DFT results

| Compound | Symmetry | Case | Functional | Remark | Result | observed |
|---|---|---|---|---|---|---|
| MgCdZnO<sub>3</sub> | Cm, No. 8 | +1.5% biaxial (001) strain at constant perpendicular cell length | DFT-LDA | - | effective mass of electrons 0.16 m0 | - |
| wurtzite MgO | - | (11-20) plane strained biaxially by +1% | r2SCAN meta-GGA | - | effective mass of electrons 0.36 m0 | - |
| AlN | - | +2% uniaxial deformation along [0001] | DFT (PBEsol) | without LO-TO splitting | highest phonon wavenumber at q = 0 (without LO–TO splitting) 695 1/cm | AlN (F-43m): highest zone-centre phonon = 646 cm⁻¹ (film, infrared spectroscopic ellipsometry) |
| α-SnO | P4/nmm | +1% biaxial strain in the (001) plane | DFT-LDA | - | mean atomic volume 16.9 Å³ per atom | unstrained SnO (P4/nmm): volume = 17.46 Å³/atom (diffraction) |
| Mg<sub>2</sub>AuIn | Pmm2, No. 25 | (010) plane strained biaxially by +2% | PET-OMat-S (machine-learned potential) | - | elastic strain energy 4.091 meV per atom; avg. in-plane stress (+ = tension) 1.453 GPa | - |
| half-Heusler IrMnSb | - | +1.2% uniaxial deformation along [001] | DFT (PBEsol) | - | net spin moment 1.01 μB per atom | unstrained IrMnSb (C1_b half-Heusler, F-43m): saturation moment per atom = 1.27 μB |
| PdNi<sub>3</sub>Si<sub>4</sub> | Pm, No. 6 | (100) plane strained biaxially by +1.5% | DFT (PBE) | - | near-Fermi-level density of states (DOS, window half-width ≈ 0.2 eV) 0.306 states/eV per atom; elastic strain energy 4.820 meV per atom; avg. in-plane stress (+ = tension) 3.890 GPa | - |
| Ag<sub>2</sub>LiScF<sub>6</sub> | Fm-3m, No. 225 | at a pressure of 6 GPa | MACE-MPA-0 (machine-learned potential) | - | mean atomic volume 12.1 Å³ per atom | - |
| Mg5ZnO6 | P2/m | +1.5% shear strain between [001] and [100] | DFT (PBE) | - | ⟨d<sub>NN</sub>⟩ 2.119 Å; min. Mg–1NN distance 2.106 Å; first-shell Mg bond distance (max.) 2.152 Å | - |
| SnGeSi<sub>4</sub>N<sub>8</sub> | Pm, No. 6 | (001) plane strained biaxially by -1.5% | DFT (PBEsol) | - | calculated E<sub>g</sub> 2.75 eV | - |
| PtOTe | P3m1, No. 156 | - | DFT (PBE) | - | mean atomic volume 17.3 Å³ per atom | - |
| ZnO | - | shear strain of +5.4% between the [0001] and [11-20] directions | DFT (PBEsol) | - | elastic strain energy 3.840 meV per atom; shear stress 1.937 GPa | - |